Crystal & Space group & Method & Volume [Å^3/atom] & experiment \\
\hline
Nb$_2$PS & P-6m2 & r2SCAN & 16 & - \\
Ti$_6$Ga$_3$N$_2$ & P6$_3$/mcm & r2SCAN & 14 & - \\
Ni$_3$Be$_2$Zn$_2$ & I4/mmm & r2SCAN & 10 & - \\
TiWC$_2$ & P4/mmm & PBEsol & 10 & - \\
SO$_2$ & Aea2 & r²SCAN+rVV10 & 17 & volume 18.45 Å³/atom (143 K, diffraction) \\
ZrNbGa$_2$Al$_4$ & P4mm & r2SCAN & 16 & - \\
Sc$_2$Bi & P4/nmm & r²SCAN+rVV10 & 24 & - \\
LaSc$_{26}$Bi$_{13}$ & Amm2 & r²SCAN+rVV10 & 25 & - \\